Calculated properties

We ran DFT-PBE on AsAlO3 (R3m) (at 6 GPa) and found that its a-axis lattice constant is 5.292 Å, its cell parameter along the c axis is 6.842 Å, its ρ is 4.500 g/cc, its ⟨dNN⟩ is 1.844 Å, its shortest O–neighbor distance in the first coordination shell is 1.838 Å and its longest O bond length in the first coordination shell is 2.018 Å.
When CaCu2Si2 (I4/mmm) is calculated with DFT (LDA), the a-axis lattice constant is 3.973 Å, the cell parameter along the c axis is 9.716 Å, the ρ is 4.835 g/cc, the ⟨dNN⟩ is 2.488 Å, the shortest Ca–neighbor distance in the first coordination shell is 3.045 Å and the longest Ca bond length in the first coordination shell is 3.138 Å. In experiments on CaCu2Si2 (I4/mmm), a = 4.04, c = 10 Å.
When Pd3Sn2Bi2 (Cm) (at 9 GPa) is calculated with DFT-PBEsol, the a-axis lattice constant is 12.60 Å, the b-axis length is 4.230 Å, the cell parameter along the c axis is 5.493 Å, the ρ is 11.52 g/cc, the ⟨dNN⟩ is 2.680 Å and the average Pd-site bond length (first coordination sphere) is 2.788 Å.
We ran DFT-PBEsol on Pt2Sn3 (P63/mmc) and found that its a-axis lattice constant is 4.355 Å, its cell parameter along the c axis is 13.00 Å, its ρ is 11.61 g/cc and its ⟨dNN⟩ is 2.722 Å. Experiment gives Pt2Sn3 (P63/mmc) a = 4.335, c = 12.961 Å (D5_b).
When RuCoAl2 (P4/mmm) (-0.8% biaxial strain in the (001) plane) is calculated with DFT-r2SCAN, the a-axis lattice constant is 2.893 Å, the cell parameter along the c axis is 5.839 Å, the ρ is 7.269 g/cc, the ⟨dNN⟩ is 2.499 Å, the shortest Ru–neighbor distance in the first coordination shell is 2.542 Å and the longest Ru bond length in the first coordination shell is 2.542 Å.
We ran DFT-PBEsol on WNbO4 (Cmmm) (+1.5% biaxial strain in the (001) plane) and found that its a-axis lattice constant is 7.082 Å, its b-axis length is 7.143 Å, its cell parameter along the c axis is 2.733 Å, its ρ is 8.186 g/cc, its ⟨dNN⟩ is 2.008 Å and its shortest O–neighbor distance in the first coordination shell is 1.970 Å.
We ran DFT-PBE on Mn2Al8Ge (P21/c) and found that its a-axis lattice constant is 6.033 Å, its b-axis length is 6.529 Å, its cell parameter along the c axis is 8.941 Å and its interaxial angle β in the conventional cell is 92.90 deg.
When ZrTaCSi (R3m) is calculated with DFT-r2SCAN, the a-axis lattice constant is 3.232 Å, the cell parameter along the c axis is 19.93 Å, the ρ is 8.632 g/cc and the ⟨dNN⟩ is 2.349 Å.
We ran DFT-PBEsol on Ta3FeS6 (P6322) and found that its a-axis lattice constant is 5.662 Å, its cell parameter along the c axis is 11.44 Å, its ρ is 8.276 g/cc, its ⟨dNN⟩ is 2.322 Å, its shortest Ta–neighbor distance in the first coordination shell is 2.441 Å and its longest Ta bond length in the first coordination shell is 2.475 Å. Measurements on Ta3FeS6 (P6322) find a = 5.739, c = 12.289 Å (ordered 2s-NbS2 superstructure, X-ray powder diffraction).
We ran DFT-PBEsol on Ru5Si3 (Pbam) and found that its a-axis lattice constant is 5.208 Å, its b-axis length is 9.768 Å, its cell parameter along the c axis is 4.013 Å, its ρ is 9.592 g/cc, its ⟨dNN⟩ is 2.421 Å and its shortest Si–neighbor distance in the first coordination shell is 2.367 Å.
When WMoS4 (Pm) (+1% biaxial strain in the (001) plane) is calculated with PBE+D3(BJ), the a-axis lattice constant is 5.520 Å, the b-axis length is 3.187 Å, the cell parameter along the c axis is 6.257 Å, the ρ is 6.440 g/cc, the ⟨dNN⟩ is 2.408 Å and the shortest S–neighbor distance in the first coordination shell is 2.405 Å.
We ran DFT (LDA) on HfZr6CN6 (Cm) (+1.5% biaxial strain in the (100) plane) and found that its a-axis lattice constant is 10.07 Å, its b-axis length is 4.601 Å, its cell parameter along the c axis is 7.288 Å, its ρ is 8.159 g/cc, its ⟨dNN⟩ is 2.251 Å and its shortest Hf–neighbor distance in the first coordination shell is 2.222 Å.
When ScCrB2 (P63/mmc) is calculated with DFT-PBE, the a-axis lattice constant is 3.316 Å and the cell parameter along the c axis is 9.754 Å.
When Ga3Al3AsP5 (P1) (at 1 GPa) is calculated with DFT-PBE, the a-axis lattice constant is 5.522 Å, the b-axis length is 6.758 Å, the cell parameter along the c axis is 7.806 Å, the ρ is 3.422 g/cc, the ⟨dNN⟩ is 2.379 Å and the shortest Al–neighbor distance in the first coordination shell is 2.370 Å.
When LiScFe2O4 (P4/mmm) (at 2 GPa) is calculated with DFT-PBE, the a-axis lattice constant is 3.742 Å, the cell parameter along the c axis is 5.731 Å, the ρ is 4.710 g/cc, the ⟨dNN⟩ is 1.993 Å, the shortest Fe–neighbor distance in the first coordination shell is 1.872 Å and the longest Fe bond length in the first coordination shell is 1.872 Å.
We ran rev-vdW-DF2 on WSnTe4 (P3m1) (at 3 GPa) and found that its a-axis lattice constant is 3.630 Å, its cell parameter along the c axis is 13.86 Å, its ρ is 8.535 g/cc, its ⟨dNN⟩ is 2.877 Å, its shortest Sn–neighbor distance in the first coordination shell is 3.000 Å and its longest Sn bond length in the first coordination shell is 3.008 Å.
When WSnS4 (P-6m2) (at 1.5 GPa) is calculated with rev-vdW-DF2, the a-axis lattice constant is 3.363 Å, the cell parameter along the c axis is 11.87 Å, the ρ is 6.151 g/cc, the ⟨dNN⟩ is 2.504 Å and the average nearest-neighbor distance at the 6-coordinate Sn site is 2.548 Å.
We ran DFT-PBE on YCoSn (Pnma) and found that its a-axis lattice constant is 7.270 Å, its b-axis length is 4.584 Å and its cell parameter along the c axis is 7.350 Å.
We ran DFT-PBEsol on corundum-type Ga2O3 (-2% biaxial strain in the (0001) plane) and found that its a-axis lattice constant is 4.906 Å, its cell parameter along the c axis is 13.67 Å, its ρ is 6.555 g/cc, its ⟨dNN⟩ is 1.912 Å, its shortest O–neighbor distance in the first coordination shell is 1.912 Å and its longest O bond length in the first coordination shell is 2.063 Å. In the lab, unstrained Ga2O3 (α (corundum type), R-3c) shows a = 4.979, c = 13.429 Å (297 K, X-ray diffraction). In the lab, unstrained Ga2O3 (α, R-3c) shows a density of 6480 kg/m³.
We ran DFT-PBE on PdSe (P42/m) (+1.5% biaxial strain in the (001) plane) and found that its a-axis lattice constant is 6.940 Å, its cell parameter along the c axis is 6.906 Å, its ρ is 7.404 g/cc, its ⟨dNN⟩ is 2.477 Å, its shortest Pd–neighbor distance in the first coordination shell is 2.467 Å and its longest Pd bond length in the first coordination shell is 2.512 Å. In the lab, unstrained PdSe (B34, PdS type, P42/m) shows a = 6.727 Å. In the lab, unstrained PdSe (P42/m) shows a density of 7.8 g/cm³.
We ran DFT-PBEsol on YInAlN3 (I4mm) (at 2.5 GPa) and found that its a-axis lattice constant is 3.281 Å, its cell parameter along the c axis is 13.25 Å, its ρ is 6.353 g/cc, its ⟨dNN⟩ is 2.085 Å, its shortest In–neighbor distance in the first coordination shell is 2.120 Å and its longest In bond length in the first coordination shell is 2.445 Å.
We ran DFT-PBE on AgCuAl2 (R3m) and found that its a-axis lattice constant is 2.889 Å, its cell parameter along the c axis is 25.87 Å, its ρ is 6.003 g/cc and its ⟨dNN⟩ is 2.662 Å.
When TiMoS4 (P-6m2) (at 4 GPa) is calculated with PBE+D3(BJ), the a-axis lattice constant is 3.180 Å, the cell parameter along the c axis is 11.38 Å, the ρ is 4.533 g/cc, the ⟨dNN⟩ is 2.392 Å, the shortest Ti–neighbor distance in the first coordination shell is 2.386 Å and the longest Ti bond length in the first coordination shell is 2.386 Å.
We ran DFT-PBEsol on SrAl2SnO6 (R32) (at 12 GPa) and found that its a-axis lattice constant is 5.173 Å, its cell parameter along the c axis is 12.66 Å, its ρ is 6.049 g/cc, its ⟨dNN⟩ is 1.926 Å and its average nearest-neighbor distance at the 3-coordinate Sn site is 2.035 Å.
We ran DFT-r2SCAN on Pd8Ge3Si (Pmm2) (at 4 GPa) and found that its a-axis lattice constant is 4.332 Å, its b-axis length is 5.583 Å, its cell parameter along the c axis is 7.173 Å, its ρ is 10.51 g/cc, its ⟨dNN⟩ is 2.501 Å and its shortest Pd–neighbor distance in the first coordination shell is 2.388 Å.
When SnSi3 (Fmm2) (+2% uniaxial strain along [001]) is calculated with DFT-PBEsol, the a-axis lattice constant is 4.005 Å, the b-axis length is 9.524 Å, the cell parameter along the c axis is 10.37 Å, the ρ is 3.409 g/cc, the ⟨dNN⟩ is 2.422 Å and the shortest Sn–neighbor distance in the first coordination shell is 2.559 Å.
We ran DFT-PBE on CaTiCo10 (P6/mmm) (-3% biaxial strain in the (0001) plane) (remark: doubtful) and found that its a-axis lattice constant is 4.630 Å, its cell parameter along the c axis is 8.119 Å, its ρ is 7.460 g/cc, its ⟨dNN⟩ is 2.413 Å, its shortest Ca–neighbor distance in the first coordination shell is 2.673 Å and its longest Ca bond length in the first coordination shell is 2.673 Å.
When ScVC2 (R-3m) (+0.75% biaxial strain in the (0001) plane) is calculated with DFT-PBE, the a-axis lattice constant is 3.097 Å, the cell parameter along the c axis is 15.34 Å, the ρ is 4.688 g/cc, the ⟨dNN⟩ is 2.161 Å, the shortest V–neighbor distance in the first coordination shell is 2.121 Å and the longest V bond length in the first coordination shell is 2.121 Å.
We ran DFT-PBEsol on LaYO3 (P3m1) (at 2.5 GPa) and found that its a-axis lattice constant is 3.765 Å, its cell parameter along the c axis is 5.845 Å, its ρ is 6.382 g/cc, its ⟨dNN⟩ is 2.298 Å, its shortest Y–neighbor distance in the first coordination shell is 2.194 Å and its longest Y bond length in the first coordination shell is 2.219 Å.
When Zr3Se4Te2 (C2/m) (at 1.5 GPa) is calculated with DFT-PBE, the a-axis lattice constant is 6.594 Å, the b-axis length is 11.42 Å, the cell parameter along the c axis is 6.443 Å, the ρ is 5.783 g/cc, the ⟨dNN⟩ is 2.728 Å and the average nearest-neighbor distance at the 6-coordinate Zr site is 2.760 Å.
We ran DFT-r2SCAN on Hf5Ga3 (P63/mcm) (-1.2% biaxial strain in the (0001) plane) and found that its a-axis lattice constant is 7.848 Å, its cell parameter along the c axis is 5.716 Å, its ρ is 12.00 g/cc, its ⟨dNN⟩ is 2.726 Å, its shortest Ga–neighbor distance in the first coordination shell is 2.700 Å and its longest Ga bond length in the first coordination shell is 3.309 Å. Measurements on unstrained Hf5Ga3 (P63/mcm) find a = 7.962, c = 5.677 Å (diffraction).
We ran DFT-PBEsol on Ti3AlC2 (P63/mmc) (-1.5% biaxial strain in the (0001) plane) and found that its a-axis lattice constant is 3.005 Å, its cell parameter along the c axis is 18.64 Å, its ρ is 4.432 g/cc, its ⟨dNN⟩ is 2.203 Å, its shortest C–neighbor distance in the first coordination shell is 2.046 Å and its longest C bond length in the first coordination shell is 2.160 Å. Experimentally, unstrained Ti3AlC2 (P63/mmc) has a = 3.07, c = 18.58 Å (polycrystal). Experimentally, unstrained Ti3AlC2 (hexagonal MAX phase, P63/mmc) has a density of 4.25 g/cm³ (theoretical density).